Simulation summary

According to WC, ScInGaAlO6 (No. 146) has a calculated VBM–CBM gap of 3.1 eV.

According to DFT (LDA), AgCuAl2 (No. 156) has a calculated VBM–CBM gap of 0.0 eV.

At the PBE0@PBE level, ordered Ga0.2Al0.8As (No. 8) (-2% uniaxial strain along [001]) shows a calculated VBM–CBM gap of 2.5 eV.

According to DFT (r2SCAN), Co5Pd3Si2Ge2 (Pmm2) (at 4.5 GPa) has a calculated VBM–CBM gap of 0.0 eV.

According to DFT-PBE, Cu2Nb2O7 (No. 5) has a calculated VBM–CBM gap of 0.8 eV.

Experiment gives SnO2 (phase not stated) a band gap of 3.5 eV (approximate value, undoped n-type). According to HSE06@PBE, SnO2 (No. 164) has a calculated VBM–CBM gap of 3.3 eV.

At the r2SCAN0 level, CdZnGeO4 (No. 74) (+1.5% biaxial strain in the (010) plane, other dimensions held) shows a calculated VBM–CBM gap of 3.5 eV.

At the r2SCAN0 level, HfSiN2O (No. 4) (on the lattice of GeSiN2O) shows a calculated VBM–CBM gap of 5.8 eV.

At the DFT (LDA) level, NbMo2CN2 (No. 156) (+3% shear strain between [0001] and [11-20]) shows a calculated VBM–CBM gap of 0.0 eV.

According to DFT-PBEsol, Fe5Co2Pt2Ni (P4/mmm) (+2% uniaxial strain along [110], other dimensions held) has a calculated VBM–CBM gap of 0.0 eV.

At the WC level, ordered Sc0.5Ga0.5BN2 (No. 38) (+0.5% uniaxial strain along [010]) shows a calculated VBM–CBM gap of 1.9 eV.

In experiments on unstrained PtGa2 (CaF2 type, Fm-3m), the band gap is 0 eV (a metal, no gap). According to DFT-PBEsol, CaF2-type PtGa2 (on the lattice of PtAl2) has a calculated VBM–CBM gap of 0.0 eV.

According to HSE06@PBE, cubic perovskite AgTaO3 has a calculated VBM–CBM gap of 3.4 eV.

At the LDA (VWN) level, ZrSiO (P4/nmm) shows a calculated VBM–CBM gap of 0.0 eV.

At the DFT (r2SCAN) level, AlB2N3 (No. 36) shows a calculated VBM–CBM gap of 4.7 eV.

According to HSE06@PBE, ordered Ge2.5Si0.5N4 (No. 82) has a calculated VBM–CBM gap of 3.7 eV.

According to hybrid DFT (HSE06), Li2P3 (No. 12) (at 3 GPa) (remark: doubtful: the step to a band edge, which was taken from another method's bands, may not hold here) has a calculated VBM–CBM gap of 1.5 eV.

At the HSE06@PBE level, W2MoO9 (No. 164) (+1% biaxial strain in the (0001) plane) shows a calculated VBM–CBM gap of 1.9 eV.

According to GW (G₀W₀@PBE), Ga2CS (No. 160) (+2% uniaxial strain along [0001]) has a calculated VBM–CBM gap of 1.4 eV.

According to DFT-PBE, AuScO3 (No. 15) has a calculated VBM–CBM gap of 1.1 eV.

According to GW (G₀W₀@PBE), GaAl2As3 (P3m1) (+1.5% biaxial strain in the (0001) plane) has a calculated VBM–CBM gap of 1.5 eV.

At the DFT (r2SCAN) level, an ultrathin sheet of ordered InTe0.5Se0.5 (-2% uniaxial strain in its plane, at right angles to a shortest lattice vector) shows a calculated VBM–CBM gap of 1.5 eV.

At the DFT-PBE level, Mn3S2Se (No. 119) (-3.6% biaxial strain in the (001) plane) (remark: not the ground state) shows a calculated VBM–CBM gap of 0.0 eV.

According to PBE0, NaNCO (No. 160) (+0.8% uniaxial strain along [0001]) has a calculated VBM–CBM gap of 6.6 eV.

Experiment gives LiBr (rock salt, Fm-3m) a band gap of 7.6 eV (mostly low-temperature values). According to GW (G₀W₀@PBE), wurtzite LiBr (No. 186) has a calculated VBM–CBM gap of 7.6 eV.

Measurements on InTe (I4/mcm) find a band gap of 0.22 eV (polycrystal, optical absorption). According to LAK, InTe (No. 58) has a calculated VBM–CBM gap of 0.2 eV.

According to HSE06@PBE, SnCl4 (P2/c) (+2.4% biaxial strain in the (001) plane, other dimensions held) has a calculated VBM–CBM gap of 3.8 eV.

According to DFT-PBEsol, LaLuTa2O8 (P2) has a calculated VBM–CBM gap of 4.0 eV.

At the PBE0@PBE level, an ultrathin sheet of ordered SnS0.5Se0.5 shows a calculated VBM–CBM gap of 1.9 eV.

At the DFT-PBEsol level, HfSi3O8 (C2/m) (+0.75% shear strain between [010] and [100]) shows a calculated VBM–CBM gap of 3.4 eV.

In the lab, InS (orthorhombic, Pnnm) shows a band gap of 2.07 eV (4.2 K). At the r2SCAN+D3(BJ) level, InS (P63/mmc) shows a calculated VBM–CBM gap of 1.2 eV.

When GaSb (sphalerite, F-43m) is measured, the band gap is 0.72 eV. At the DFT-PBEsol level, GaSb (No. 123) shows a calculated VBM–CBM gap of 0.0 eV.